Calculations on tetragonal USTe in #129 with r2SCAN-L (remark: doubtful: it includes the strain energy of another functional's geometry) yield a ΔEf of -1.42 eV per atom.

With LDA, we obtain for trigonal HfNbS2Te2 in #156 a ΔEf of -1.00 eV per atom.

With r²SCAN, we obtain for hexagonal PuSn2 in #191 a ΔEf of -0.33 eV per atom.

Calculations on Hf2NiCu3Ga2 in P3m1 with OFR2 (remark: doubtful: it includes the strain energy of another functional's geometry) yield a ΔEf of -0.40 eV per atom.

With PBEsol, we obtain for triclinic Ag2SnAsSe4 in #1 a ΔEf of -0.18 eV per atom.

With PET-OMat-S (machine-learned potential), we obtain for LiYbAg2SbP in P3m1 (1 + 1 superlattice) a ΔEf of -0.54 eV per atom.

Calculations on orthorhombic ZrVCN in #51 with r²SCAN yield a ΔEf of -1.00 eV per atom.

With PBEsol, we obtain for tetragonal BaAu2Al2 in #129 a ΔEf of -0.62 eV per atom.

With PET-OMat-S (machine-learned potential), we obtain for IrFe2Co2Ni in P2 (1 + 1 superlattice) a ΔEf of 0.01 eV per atom.

With MS0, we obtain for monoclinic Mg2SiAl2 in #10 a ΔEf of 0.12 eV per atom.

With PBEsol, we obtain for In2Cu5Ir5 in P2/c (2 + 2 superlattice) a ΔEf of 0.25 eV per atom.

With r²SCAN, we obtain for monoclinic Rb2K2ZnCdPbSn in #8 (2:2 superlattice) a ΔEf of -0.25 eV per atom.

With LDA, we obtain for orthorhombic Ti3Sb in #63 (remark: doubtful: it includes the strain energy of another functional's geometry) a ΔEf of -0.40 eV per atom.

With PBEsol, we obtain for rhombohedral HgCdSSe in #160 a ΔEf of -0.38 eV per atom.

With vdW-DF3-opt2, we obtain for trigonal Hg5ZnSeSTe4 in #156 (1:1 superlattice) a ΔEf of -0.14 eV per atom.

With PBEsol, we obtain for monoclinic Na2RhSbSe4 in #10 (1:1 superlattice) a ΔEf of -0.59 eV per atom.

With WC, we obtain for tetragonal Ag2AlGaS4 in #82 (1:1 superlattice) (remark: doubtful: it includes the strain energy of another functional's geometry) a ΔEf of -0.64 eV per atom.

Calculations on LiYCu2P2 in P-3m1 with r²SCAN yield a ΔEf of -0.92 eV per atom.

Experimentally, ZnAs2 (P21/c) has a formation enthalpy of -73.61 kJ/mol (emf of a molten-salt cell). Calculations on tetragonal ZnAs2 in #98 with PBEsol yield a ΔEf of -0.06 eV per atom.

Calculations on tetragonal Pt2B in #123 with RPA@r2SCAN yield a ΔEf of -0.05 eV per atom.

Calculations on orthorhombic Co3Ru3Al5Ge in #35 (1:1 superlattice) with AM05 (remark: doubtful: it includes the strain energy of another functional's geometry) yield a ΔEf of -0.58 eV per atom.

Calculations on tetragonal TaMoRh2 in #123 (2:2 superlattice) with PBEsol yield a ΔEf of -0.32 eV per atom.

With RPA@r2SCAN, we obtain for tetragonal CaYSe2 in #123 a ΔEf of -2.10 eV per atom.

As measured, Ni2B (I4/mcm) has a formation enthalpy of -63.8 kJ/mol (tetragonal, 298 K). Calculations on Ni2B in I4/mcm with RPA@r2SCAN yield a ΔEf of -0.22 eV per atom.